* rock-salt EuS: revPBE sound velocity, longitudinal 4.01 km/s, transverse sound velocity 2.48 km/s, Debye temperature 272 K; vs measured: Debye temperature = 205 K (NaCl type, diffraction, from X-ray Debye-Waller factors)
* huntite-type YAl3(BO3)4: DFT-r2SCAN sound velocity, longitudinal 9.38 km/s, transverse sound velocity 4.97 km/s, Debye temperature 786 K; vs measured: Debye temperature = 820 K (calorimetric, approximate value, from 1.5-25 K data, specific heat)
* tetragonal TmNi2B2C (No. 139): rVV10 sound velocity, longitudinal 5.88 km/s, transverse sound velocity 2.98 km/s, Debye temperature 444 K; vs measured: TmNi2B2C (phase not stated): Debye temperature = 320 K (1.5 to 400 K, calorimetric, specific heat)
* pyrite-type NiSe2: revPBE+D3 (remark: D3 may have made this false) sound velocity, longitudinal 4.91 km/s, transverse sound velocity 2.62 km/s, Debye temperature 342 K; vs measured: Debye temperature = 297 K (calorimetric, near 0 K, from T^3 law)
* C15 ZrV2: optB86b-vdW sound velocity, longitudinal 4.97 km/s, transverse sound velocity 1.35 km/s, Debye temperature 180 K; vs measured: Debye temperature = 219 K (Laves phase, calorimetric)
* PbTaSe2 (P-6m2): PBE+D3 sound velocity, longitudinal 3.19 km/s, transverse sound velocity 1.51 km/s, Debye temperature 147 K; vs measured: Debye temperature = 144 K (single crystal, calorimetric, low-temperature heat capacity)
* cubic HfRh3 (No. 221): optB88-vdW sound velocity, longitudinal 5.36 km/s, transverse sound velocity 2.96 km/s, Debye temperature 392 K; vs measured: Debye temperature = 400 K (Cu3Au type, calorimetric, annealed 3 h at 1700 °C, low-temperature specific heat)
* LiCa3OsO6 (R-3c): AM05 sound velocity, longitudinal 5.95 km/s, transverse sound velocity 3.36 km/s, Debye temperature 486 K
* zinc-blende InP (F-43m): DFT-PBE sound velocity, longitudinal 4.70 km/s, transverse sound velocity 2.61 km/s, Debye temperature 288 K; vs measured: longitudinal speed of sound = 5.16 km/s, transverse speed of sound = 3.08 km/s, Debye temperature = 420 K (zincblende, 273 K, calorimetric)
* GGG (Gd3Ga5O12): vdW-DF2 sound velocity, longitudinal 5.99 km/s, transverse sound velocity 3.33 km/s, Debye temperature 471 K; vs measured: longitudinal speed of sound = 6.393 km/s (garnet, single crystal, 298 K, Hill average of single-crystal constants, adiabatic, ultrasonic pulse), transverse speed of sound = 3.529 km/s (garnet, single crystal, 298 K, Hill average of single-crystal constants, adiabatic, ultrasonic pulse), Debye temperature = 515 K (garnet, from elastic constants)
* cubic La3Se4 (No. 220): vdW-DF3-opt2 sound velocity, longitudinal 4.13 km/s, transverse sound velocity 2.17 km/s, Debye temperature 243 K; vs measured: Debye temperature = 201 K (calorimetric, low-temperature heat capacity)
* tetragonal TiRh: optB86b-vdW sound velocity, longitudinal 5.63 km/s, transverse sound velocity 2.45 km/s, Debye temperature 336 K; vs measured: TiRh (phase not stated): Debye temperature = 383 K (calorimetric)
* Cr3Ir (Pm-3n): optB86b-vdW sound velocity, longitudinal 5.65 km/s, transverse sound velocity 3.03 km/s, Debye temperature 433 K; vs measured: Debye temperature = 449 K (calorimetric, specific heat)
* W: vdW-DF2 sound velocity, longitudinal 4.98 km/s, transverse sound velocity 2.70 km/s, Debye temperature 349 K; vs measured: longitudinal speed of sound = 5.2 km/s (isotropic material), transverse speed of sound = 2.88 km/s, Debye temperature = 310 K (3-layer polytype, calorimetric, fitted where Cm = half of 3R)
* tetragonal BaMn2P2 (No. 139): vdW-DF-cx sound velocity, longitudinal 5.36 km/s, transverse sound velocity 3.01 km/s, Debye temperature 377 K; vs measured: Debye temperature = 348 K (ThCr2Si2-type tetragonal, single crystal, calorimetric, low-temperature heat capacity)
* full-Heusler Ni2HfSn (Fm-3m): revPBE sound velocity, longitudinal 4.36 km/s, transverse sound velocity 2.05 km/s, Debye temperature 268 K; vs measured: Debye temperature = 280 K (calorimetric, low-temperature specific heat)